MoRuAs2 [Pmn2_1]
functional: r2SCAN
formation energy: -0.2 eV/atom

LiVO2 [I4_1/a]
functional: HSE06
formation energy: -2.6 eV/atom

ReIrGa4 [F222]
functional: r2SCAN
formation energy: -0.3 eV/atom

Nb3CoB4 [Immm]
functional: PBE
formation energy: -0.5 eV/atom

NiRu2B2 [P4/mbm]
functional: r2SCAN
formation energy: -0.2 eV/atom

Cu3CoO6 [R-3]
functional: r2SCAN+U
formation energy: -0.7 eV/atom

Cs2NaAcI6 [P21/c]
functional: r2SCAN+rVV10
formation energy: -1.7 eV/atom

Li5TiAg4 [P4/nmm]
functional: r2SCAN
formation energy: -0.1 eV/atom

lithium manganese oxide (LiMn2O4) [Fd-3m]
functional: PBE
formation energy: -1.9 eV/atom
lab value: formation enthalpy = -1381 kJ/mol (298 K)

LaRu3B2 [P6/mmm]
functional: PBE
formation energy: -0.4 eV/atom

ScBeCH [P-6m2]
functional: r2SCAN+rVV10
formation energy: -0.6 eV/atom

vanadium oxydifluoride (VOF2) [Cc]
functional: r2SCAN+U
formation energy: -2.9 eV/atom